DFT results

When NbO2 (I41/a) is measured, the volume is 11.71 Å³/atom (diffraction). At the revTPSS level, rutile NbO2 [P42/mnm, no. 136] shows an atomic volume of 12.2 Å³/atom.

At the DFT (PBE) level, an ultrathin sheet of CrSn2Te6W (same cell size and shape as Ge2CrWTe6) shows a vacuum work function of 4.39 eV.

According to DFT (PBE), GaNa2 [I4/mcm, no. 140] (same cell size and shape as Na2Au) has an avg. NN distance r_NN of 3.014 Å and an average distance from the Ga site to its 10 nearest neighbors of 3.048 Å.

According to hybrid DFT (HSE06), hexagonal WSi2 [P6222] (+1% biaxial strain in the (11-20) plane) has a calculated minimum direct band gap of 1.086 eV.

According to DFT (PBEsol), SiV2 [P63/mmc, no. 194] has a heat of formation of -0.41 eV/atom.

At the DFT (PBEsol) level, an ultrathin sheet of Hf3S5Se (in-plane strain: +0.75%, biaxial) shows a min. optical phonon freq. at Γ (imag. as negative) of 51.26 cm-1.

According to DFT (PBEsol), HfO4Zr [Pc, no. 7] (biaxially strained by +0.5% in the (010) plane) has a calculated band gap E_g of 3.76 eV.

At the DFT (PBE) level, HfO6SnSrZr [R3m, no. 160] (biaxially strained by -1% in the (0001) plane) shows an atomic volume of 14.5 Å³/atom.

At the DFT (LDA) level, tetragonal Cl6K2Sn (uniaxially strained by -3% along [001]) shows a CBM effective mass of 0.50 m₀.

At the DFT (PBEsol) level, Cr3Hf2N6Zr [Amm2, no. 38] (P = 12 GPa) shows a unit-cell parameter a of 4.304 Å, a lattice constant b of 4.307 Å, a c lattice constant of 12.74 Å, a ρ of 9.675 g cm⁻³, an avg. NN distance r_NN of 2.055 Å and a distance from zirconium to the closest atom in its first coordination shell of 2.154 Å.

According to HSE06@PBE, an ultrathin sheet of MoS4W has a calculated minimum direct band gap of 2.263 eV.

At the PET-MAD-S 1.6 (machine-learned potential) level, CGe7Si8 [Amm2, no. 38] (uniaxially strained by +1% along [100]) shows an atomic volume of 19.7 Å³/atom.

At the hybrid DFT (HSE06) level, Rb2Pt3S4 [Fmmm] (on the lattice of Rb2Ni3S4) shows a calculated minimum direct band gap of 1.936 eV.

According to SevenNet-0 (machine-learned potential), Al3Ir2Mn3 [P-6m2, no. 187] (uniaxially strained by -1% along [0001]) has an atomic volume of 15.4 Å³/atom.

At the DFT (r2SCAN) level, CrReS6 [P4/m] (at 10 GPa) shows an atomic volume of 18.0 Å³/atom.

At the PET-OMat-S (machine-learned potential) level, GeSSnTe [P4/mmm, no. 123] (P = 4 GPa) shows an atomic volume of 25.1 Å³/atom.

At the DFT (PBEsol) level, BaPbS2 [R-3m, no. 166] (uniaxially strained by -1% along [11-20]) shows a c lattice constant of 21.28 Å, a ρ of 5.889 g cm⁻³, an avg. NN distance r_NN of 3.037 Å, a distance from lead to the closest atom in its first coordination shell of 3.010 Å, a largest Pb–ligand distance in the first coordination shell of 3.020 Å and a ⟨ε_⊥⟩ of 0.326 %.

According to DFT (PBE), RuSi2 [Fm-3m, no. 225] (same cell size and shape as CoSi2) has a density of states N(E) averaged over approximately E_F ± 0.2 eV of 0.606 states/eV per atom, a mean carrier speed at the Fermi energy of 6.368 10⁵ m/s, an elastic tensor component C11 of 316.1 GPa, an elastic tensor component C12 of 357.2 GPa and an elastic tensor component C44 of -40.35 GPa.

According to DFT (PBE), GeO4Sn2Zn [Cm, no. 8] has a distance from zinc to the closest atom in its first coordination shell of 2.063 Å and a largest Zn–ligand distance in the first coordination shell of 2.064 Å.

According to DFT (LDA), cubic perovskite CaCsF3 [Pm-3m, no. 221] has a calculated minimum direct band gap of 6.976 eV.

According to MACE-MPA-0 (machine-learned potential), Al2CuNi2Pt [P-4m2, no. 115] has an atomic volume of 15.6 Å³/atom.

At the MACE-MPA-0 (machine-learned potential) level, NbO6Pb2Ti [P4/mmm, no. 123] shows an atomic volume of 13.3 Å³/atom.

At the DFT (PBEsol) level, NbV [P21/m, no. 11] shows a density of states N(E) averaged over approximately E_F ± 0.2 eV of 1.553 states/eV per atom and a mean carrier speed at the Fermi energy of 3.180 10⁵ m/s.

At the DFT (PBEsol) level, CdHgSnTe4 [I-4] (remark: doubtful: the gap is so narrow that the bands may be crossed or inverted) shows a calculated minimum direct band gap of 0.072 eV.

According to DFT (PBEsol), B2CoNi [P21/m, no. 11] (uniaxially strained by -0.8% along [001]) has an atomic volume of 7.7 Å³/atom.

At the DFT (PBEsol) level, Ba2HfNbO6 [P4/mmm] shows an atomic volume of 13.9 Å³/atom.

According to HSE06@PBE, Pb3SSeTe [P3m1, no. 156] has a calculated minimum direct band gap of 0.628 eV.

According to DFT (PBEsol), BiIn5Sb4 [Imm2, no. 44] (biaxially strained by +1.5% in the (001) plane) has an atomic volume of 35.7 Å³/atom.

Experiment gives BrNa (Fm-3m) at ambient pressure a volume of 26.64 Å³/atom (diffraction). At the RPBE level, rock salt BrNa [Fm-3m, no. 225] (P = 3 GPa) shows an atomic volume of 25.9 Å³/atom.

At the DFT (PBEsol) level, As4CZr4 [I4/mmm, no. 139] (remark: without LO-TO splitting) shows an ω_max(Γ) of 370 cm-1.

According to DFT (r2SCAN), HfMoN2 [P4/mmm, no. 123] (same cell size and shape as TiMoN2) has a density of states N(E) averaged over approximately E_F ± 0.2 eV of 0.531 states/eV per atom and a mean carrier speed at the Fermi energy of 5.582 10⁵ m/s.

According to DFT (PBEsol), ScPb2TaO6 [Amm2] (+1.2% biaxial strain in the (010) plane) has an atomic volume of 13.8 Å³/atom.